Computed values

When In4NP2Sb (P3m1) (ordered, space group P3m1, 30% unlike pairs) is calculated with HSE06 (remark: doubtful: it includes the strain energy of another functional's geometry), the ΔHf is 0.01 eV atom⁻¹.

When CsNaMg2P2 (P4mm) is calculated with MACE-MPA-0 (machine-learned potential), the min. optical phonon freq. at Γ (imag. as negative) is 56.78 cm⁻¹.

When Hf2TiS2Se4 (P3m1) is calculated with rMS-RPBEl (remark: doubtful: it includes the strain energy of another functional's geometry), the ΔHf is -1.28 eV atom⁻¹.

When LiCdBN2 (I-4m2) is calculated with LDA, the min. optical phonon freq. at Γ (imag. as negative) is 161.5 cm⁻¹.

We ran HISS on ZrNbCN (Pmma) (biaxially strained by +1% in the (001) plane) and found that its calculated energy gap is 0.00 eV.

When TiSnSSe3 (Cm) (biaxially strained by +1% in the (100) plane) is calculated with LDA, the density of electronic states g(E) within roughly 0.2 eV on either side of the Fermi level is 0.357 states/eV per atom.

When Pb7SnS6Se2 (P2/m) is calculated with r²SCAN, the V/N is 27.1 Å³ per atom.

When ordered Sn0.25Ge0.75Te (Pmmm) is calculated with PET-OMAD-S (machine-learned potential), the ΔHf is -0.13 eV atom⁻¹.

We ran PBEsol on AlRuNi2C (P4/mmm) and found that its V/N is 11.1 Å³ per atom.

As measured, URu2Si2 (I4/mmm) has a band gap of 0 eV (a metal, no gap). When URu2Si2 (I4/mmm) is calculated with HISS (remark: not the ground state), the calculated energy gap is 0.00 eV.

When K6Na6BiAs3 (Cm) is calculated with PET-MAD-S 1.6 (machine-learned potential), the V/N is 32.2 Å³ per atom.

When Ta4W3Ru (Fmmm) is calculated with MACE-MPA-0 (machine-learned potential), the Hill shear modulus is 113.8 GPa, the modulus of elasticity (Hill average) is 301.2 GPa, the maximum phonon frequency at Γ (simulation cell) is 180.6 cm⁻¹, the relative energy E_rel (reference: Pmmm ordering) is 3.569 meV/atom, the Poisson's ratio (Voigt–Reuss–Hill average) is 0.323 and the longitudinal sound velocity vl (polycrystalline) is 5.067 km/s.

Experimentally, Ca2RuO4 (Pbca) at ambient pressure has a volume of 12.69 Å³/atom (diffraction). We ran r²SCAN on Ca2RuO4 (Cmce) (12 GPa) and found that its V/N is 11.7 Å³ per atom.

We ran EV93 on Ba2CaSb2 (P-3m1) and found that its calculated energy gap is 0.50 eV.

When Co2Ni2Cu (R3m) is calculated with r²SCAN, the V/N is 10.8 Å³ per atom.

When Rh3Ni3Ag2Al8 (P4/mmm) is calculated with PET-OMat-S (machine-learned potential), the C44 is 93.52 GPa, the Poisson's ratio (Voigt–Reuss–Hill average) is 0.333, the longitudinal sound velocity vl (polycrystalline) is 5.672 km/s, the shear sound speed (polycrystalline) is 2.841 km/s and the elastic-constant Debye temperature TD is 396.4 K.

We ran HSE06 on Hf2In2C (R-3m) (+3% biaxial strain in the (0001) plane) and found that its calculated energy gap is 0.00 eV.

We ran r²SCAN on LaAlTiO5 (C2/c) and found that its V/N is 12.5 Å³ per atom.

We ran PBEsol on Ga4BP5 (R3m) and found that its hole eff. mass (directional harmonic avg.) is 0.224 m_0.

We ran PET-OMat-S (machine-learned potential) on NiCu2Sn4 (R-3m) and found that its Hill shear modulus is 26.61 GPa, its modulus of elasticity (Hill average) is 71.75 GPa, its C11 is 110.2 GPa, its C12 is 67.58 GPa, its C13 is 57.33 GPa and its C33 is 123.3 GPa.

We ran SevenNet-0 (machine-learned potential) on Sc2IrCoGa4 (Amm2) (+2% biaxial strain in (001), no Poisson relaxation) and found that its energy difference ΔE with respect to the unstrained lattice is 10.43 meV/atom and its average of the two in-plane principal stresses (tension taken as positive) is 4.841 GPa.

When Zr2S (P63/mmc) (5 GPa) is calculated with r²SCAN, the calculated energy gap is 0.00 eV.

When Au2Al3 (P-3m1) is calculated with PBEsol, the V/N is 17.7 Å³ per atom.

We ran r²SCAN on Pd3In2Sn3 (R-3m) (10 GPa) and found that its cell length a is 6.339 Å, its length of lattice vector c is 12.86 Å, its calculated density is 10.07 g cm⁻³, its mean nearest-neighbour (NN) spacing is 2.818 Å, its shortest In nearest-neighbour distance is 2.818 Å and its longest In bond length in the first coordination shell is 2.818 Å.